Calculated properties

| Crystal | Symmetry | System | Method | Remark | Result | observed |
|---|---|---|---|---|---|---|
| CdPbSi2O7 | C2 | - | HSE06@PBE | - | calculated band gap E$_g$ 2.84 eV | - |
| monoclinic BaBiO3 | C2/m | +2% biaxial strain in the (100) plane | DFT-PBEsol | - | calculated band gap E$_g$ 0.00 eV | - |
| zinc blende GeSi | - | -1.5% biaxial strain in the (001) plane | DFT-HSE06 | - | calculated E$_g$^dir 2.653 eV | - |
| AlCHf$_3$ | Pm-3m | - | SevenNet-0 (machine-learned potential) | - | formation energy from the elements -0.65 eV/atom | - |
| BST50 | Amm2 | - | SevenNet-0+D3(BJ) (machine-learned potential) | - | cell volume per atom 12.6 Å³/atom | - |
| Hf3ZrO8 | Amm2 | +2.25% shear strain between [010] and [100] | DFT-PBE | - | avg. NN distance r$_{NN}$ 2.066 Å; d$_{min}$(O–first shell) 2.061 Å; first-shell O bond distance (max.) 2.079 Å | - |
| CoGe$_7$Ni$_7$Si | Cm | +2.25% biaxial strain in the (100) plane | PET-OMat-S (machine-learned potential) | - | strain energy 4.411 meV per atom; direction-averaged in-plane stress σ$_{ip}$ (positive for tension) 2.135 GPa | - |
| rock salt titanium carbide | Fm-3m | - | GFN1-xTB (tight binding) | - | Voigt–Reuss–Hill shear modulus 140.0 GPa; Young's modulus (Voigt–Reuss–Hill average) 358.7 GPa; C11 463.1 GPa; C12 177.4 GPa; C44 138.2 GPa; Poisson's ratio from the Hill-averaged bulk and shear moduli 0.281 | shear modulus 182 GPa (cubic, polycrystal, 293 K, isotropic average from single-crystal data), Young's modulus 462 GPa (5% porosity), C11 500 GPa (cubic, single crystal, 298 K), C12 110 GPa (single crystal), C44 175 GPa (NaCl structure), Poisson's ratio 0.188 (298 K) |
| AuNa$_2$Sn | F-43m | - | PET-MAD-S 1.6 (machine-learned potential) | - | formation energy from the elements -0.34 eV/atom | - |
| AlBa$_4$ScSe$_{10}$Y$_2$ | Cm | - | PET-OMat-S (machine-learned potential) | - | bulk modulus 29 GPa | - |
| AlN$_5$Sc$_3$Y | Cm | - | MS2 | - | electron band mass 0.28 m₀ | - |
| elpasolite-type AlF$_6$NaRb$_2$ | - | - | DFT-r2SCAN | doubtful | orientationally averaged effective hole mass (harmonic average) 4.481 m₀ | - |
| TaNb3As2Bi2 | Cm | - | DFT-PBE | - | cell volume per atom 20.4 Å³/atom | - |
| CoV$_2$ | Fm-3m | - | DFT (LDA) | doubtful: the cell is unstable against strain in DFT | C11 248.4 GPa; C12 175.2 GPa; C44 -24.00 GPa | - |
| yttrium pyrogermanate | C2/m | on the lattice of Y2Si2O7 | DFT-PBEsol | - | Voigt–Reuss–Hill shear modulus 25.23 GPa; Young's modulus (Voigt–Reuss–Hill average) 71.38 GPa; Poisson's ratio from the Hill-averaged bulk and shear moduli 0.415; polycrystalline longitudinal sound velocity 5.845 km/s; v$_t$ (polycrystal) 2.230 km/s | - |
| Ag$_5$AsInO$_6$ | P312 | - | DFT (LDA) | - | cell volume per atom 13.0 Å³/atom | - |
| GaN$_3$Y$_2$ | P3m1 | - | DFT-PBE | doubtful | total (electronic + ionic) dielectric constant 15.4 | - |
| Be$_2$Ge$_2$Pb | P4/nmm | - | PET-MAD-S 1.6 (machine-learned potential) | without LO-TO splitting | highest phonon wavenumber at q = 0 (without LO–TO splitting) 486 cm-1 | - |
| BrSbSi | P3m1 | on the lattice of SiSbI | r²SCAN+rVV10 | - | average Fermi velocity 3.435 10⁵ m/s | - |
| IGZO | R3m | +2.4% biaxial strain in the (0001) plane, other dimensions held | SevenNet-l3i5 (machine-learned potential) | without LO-TO splitting | highest phonon wavenumber at q = 0 (without LO–TO splitting) 568 cm-1 | - |
| wurtzite beryllium oxide | - | +3.38% shear strain between [0001] and [11-20] | DFT-PBE | - | calculated E$_g$^dir 7.579 eV | unstrained BeO (wurtzite, P63mc): band gap 10.6 eV |
| wurtzite gallium phosphide | - | - | GFN1-xTB (tight binding) | - | frequency of the lowest Γ-point optical mode (negative values denote imaginary frequencies) 71.85 cm-1 | - |
| Au$_4$BrN | P-43m | - | revPBE | - | bulk modulus 44 GPa | - |
| Cs4SnPI3 | P-6m2 | - | DFT-PBEsol | - | calculated band gap E$_g$ 0.00 eV | - |